Within PBE, a 2D sheet of NbS2 (remark: without LO-TO splitting) is found to have a maximum zone-center phonon frequency (no LO-TO splitting) of 392 cm^-1.
Within r2SCAN, Nb2VZrHfN5 in Imm2, #44 is found to have a N(E) within ~0.2 eV of EF of 0.520 states/eV per atom and a maximum local spin moment of 0.000 Bohr magnetons.
Within GFN1-xTB (tight binding), Al5P3As2 in R3m, #160 is found to have an incompressibility of 69 GPa.
Within PBEsol, Ir is found to have a N(E) within ~0.2 eV of EF of 0.971 states/eV per atom, a Fermi velocity averaged over the Fermi surface of 7.490 10⁵ m/s, a ħω_p (directional average) of 10.40 eV and an orientation-averaged ρλ product of 3.761 10⁻¹⁶ Ω m². Measurements on Ir (Fm-3m) find a product of resistivity and mean free path of 3.8 10⁻¹⁶ Ω m² (film, 295 K, by Fuchs' model, Fuchs-Sondheimer fit of resistivity against thickness).
SnSi2Ge3 in Cm, #8 (Cm order) was studied in HSE06@PBE, where its theoretical band gap equals 0.64 eV.
Within MACE-MPA-0 (machine-learned potential), Al2Pt in Fm-3m, #225 (on the lattice of PtIn2) (remark: without LO-TO splitting) is found to have a maximum zone-center phonon frequency (no LO-TO splitting) of 165 cm^-1.
Within PBEsol, Re2SeMoO12 in P4mm, #99 is found to have a cell volume per atom of 14.2 Å3/atom.
Within PET-OMat-S (machine-learned potential), CuGe2 in Fmmm, #69 is found to have a formation energy of 0.13 eV/atom.
Within MACE-MPA-0 (machine-learned potential), LaLuO3 in P21/m is found to have a cell volume per atom of 14.6 Å3/atom.
InAgRb2Cl6 double perovskite was studied in PBEsol, where its volumetric mass density equals 3.681 g/cc, its average nearest-neighbor distance ⟨dNN⟩ equals 2.756 Å, its length of lattice vector a equals 10.30 Å and its average nearest-neighbor distance at the 12-coordinate Rb site equals 3.644 Å.
Within GLLB-SC, Cd5SeTe4 in I-4, #82 is found to have a hole effective mass mh* harmonically averaged over directions of 0.206 m0.
BaCa2Sb2 in P-3m1 (on the lattice of BaCa2Bi2) was studied in HSE06@PBE, where its theoretical band gap equals 1.74 eV.
NbReS3Se in P3m1 was studied in rev-vdW-DF2, where its N(E) within ~0.2 eV of EF equals 0.776 states/eV per atom.
NiPdSi2 in Pmc21, #26 was studied in PET-OMat-S (machine-learned potential), where its cell volume per atom equals 13.5 Å3/atom.
CrLaGe3 in P63/mmc, #194 (spins alternating (10-10) planes) was studied in PBE, where its N(E) within ~0.4 eV of EF equals 0.409 states/eV per atom, its maximum local spin moment equals 1.537 Bohr magnetons and its total energy with respect to the ferromagnetically initialized calculation equals 0.52 meV per Cr atom. Experiment gives CrLaGe3 (P63/mmc) an ordered moment of 1.22 μB (for Cr, by neutron diffraction).
Within PBEsol, InGe in F-43m, #216 is found to have a theoretical band gap of 0.00 eV.
TiNi2Zn in Pmmm was studied in PET-OMat-S (machine-learned potential), where its lowest q = 0 optical phonon frequency ν_opt (minus sign if imaginary) equals 156.1 cm^-1.
NiCo5Cu2 in P4/mmm, #123 was studied in PET-OMat-S (machine-learned potential), where its formation energy equals 0.09 eV/atom.
Within rVV10, GaN in P63/mmc, #194 (at 4.5 GPa) is found to have a cell volume per atom of 14.2 Å3/atom. When GaN (P63mc) at ambient pressure is measured, the volume is 11.52 Å³/atom (diffraction).
Within PBEsol, MnTe in P63/mmc, #194 (+4.5% shear strain between [11-20] and [0001]) is found to have an average nearest-neighbor distance ⟨dNN⟩ of 2.733 Å, a shortest Mn–X distance (X in the first shell) of 2.733 Å and a longest Mn bond length in the first coordination shell of 3.121 Å.
AlLuLa2O6 in R-3, #148 was studied in SevenNet-l3i5 (machine-learned potential), where its cell volume per atom equals 12.9 Å3/atom.
NaCdC12 in P6/mmm was studied in GFN1-xTB (tight binding), where its N(E) within ~0.4 eV of EF equals 0.105 states/eV per atom, its Voigt–Reuss–Hill shear modulus equals 64.39 GPa, its Young's modulus E in the Hill approximation equals 161.4 GPa, its c11 equals 650.4 GPa, its c12 equals 180.6 GPa and its c13 equals 3.56 GPa.
Within PET-OMat-S (machine-learned potential), PtFe in R-3m, #166 is found to have a cell volume per atom of 13.4 Å3/atom. Measurements on PtFe (P4/mmm) find a volume of 13.70 Å³/atom (diffraction).
MoWN2 in P3m1, #156 (+1.2% uniaxial strain along [11-20]) was studied in PBEsol, where its average lateral strain equals -0.293 %.